Simulation summary

strontium manganese iron oxide (Sr2MnFeO6) (space group P4/mmm, No. 123), neutral vacancy on the Mn sublattice (V_{Mn}), 40-atom simulation cell
functional: r2SCAN
remark: doubtful
spin polarization ratio near the Fermi energy: 37.08 %

barium calcium zinc sulfide (BaCaZnS3) (space group Cmcm, No. 63)
functional: HSE06
theoretical widest band gap in the vicinity of the Fermi level: 3.136 eV
theoretical highest occupied to lowest unoccupied eigenvalue gap: 3.136 eV

YbOBr (space group P4/nmm, No. 129)
functional: r²SCAN+D4
mean atomic volume: 19.8 Å³ per atom
experimental value: volume 19.84 Å³/atom (diffraction)

Ga2Al2AsSb3 (space group Pmm2), neutral Sb-on-As antisite, 32-atom cell, from the pure elements
functional: PET-OMat-S (machine-learned potential)
formation energy E_f: 0.46 eV

HfSnS2Se2 (space group P3m1, No. 156), Pb on the Sn site (Pb_{Sn}) (next to 6 Se), 1/8 substitution
functional: HSE06+D3(BJ)
remark: doubtful
theoretical widest band gap in the vicinity of the Fermi level: 0.484 eV

KOsOCl4 (space group C2/m, No. 12), two-dimensional structure, layer number N = 1
functional: r²SCAN+D3(BJ)
cleaving energy: 0.25 J/m²

ordered GeSe0.5Te0.5 (space group Pmc21, No. 26), two-dimensional structure, layer number N = 1
functional: HSE12
EA: 3.18 eV

calcium yttrium selenide (CaY5Se6) (space group C2/m, No. 12), (0 1 0) slab, 12.1 Å thick film
functional: PBEsol
surface energy σ: 1.03 J/m²

YTiNbIr2 (space group I-4m2), (100) surface, 8.6 Å film
functional: HSE06
theoretical bandgap: 0.00 eV

VOF3 (space group P21/c, No. 14), two-dimensional structure, layer number N = 1
functional: r²SCAN+D3(BJ)
E_vac − E_VBM: 10.25 eV

Zr6N6Te2S (space group P-31m, No. 162)
functional: HSE06
mean atomic volume: 15.9 Å³ per atom

ordered PbS0.75Se0.25 (space group P21/m, No. 11)
functional: MS2
remark: doubtful
mh* (harmonic average over directions): 0.137 m0

ZrRuSb (space group F-43m), (110) surface, 11.1 Å film
functional: HISS
DOS near EF (about ±0.2 eV): 0.546 states/eV per atom

La2C2N4O (space group C2/c), P substituting for O, 1 in 6
functional: SevenNet-0+D3(BJ) (machine-learned potential)
energy of substitution: 6.60 eV

Mg4Co intermetallic (space group C2/c, No. 15)
functional: rMS-RPBEl
theoretical bandgap: 0.00 eV

IrNi5 intermetallic (space group Cm, No. 8), (0 1 0) slab, 3.8 Å thick film
functional: PBEsol
mean nearest-neighbour (NN) spacing: 2.346 angstrom
slab thickness between the outermost nuclei: 2.430 angstrom
shortest interatomic distance: 2.285 angstrom

beryllium cadmium zinc sulfide (Be2Cd2Zn3S7) (space group Cm, No. 8)
functional: optB88-vdW
theoretical widest band gap in the vicinity of the Fermi level: 2.051 eV
theoretical highest occupied to lowest unoccupied eigenvalue gap: 2.051 eV

ordered Ba0.75Ca0.25 (space group C2/m, No. 12), Sr on the Ca site (Sr_{Ca}), 1/8 substitution
functional: PBEsol
energy of substitution: -0.07 eV

RbScGeCl6 (space group P312, No. 149), neutral vacancy on the Cl sublattice (V_{Cl}), 27-atom host supercell, chemical potentials taken from the elemental phases
functional: PBEsol
formation energy E_f: 3.34 eV

AgCu7 (space group P4/mmm), (110) surface, 3.7 Å film
functional: r²SCAN+D3(BJ)
remark: doubtful: it includes the strain energy of another functional's geometry
surface energy σ: 1.97 J/m²

Cs2Ni3S4 (space group Fmmm), (110) surface, 10.1 Å film
functional: HISS
EA: 3.02 eV

indium nickel germanide (InNiGe) (space group F-43m, No. 216), neutral Ge antisite on the In site (Ge_{In}), 24-atom simulation cell
functional: HSE06
DOS near EF (about ±0.4 eV): 0.297 states/eV per atom

NaSrBi intermetallic (space group P-62m, No. 189)
functional: WC
mean atomic volume: 32.9 Å³ per atom

CrRu3 intermetallic (space group Imm2, No. 44), (1 0 0) slab, 6.7 Å thick film
functional: PBEsol
remark: doubtful
surface energy σ: 3.50 J/m²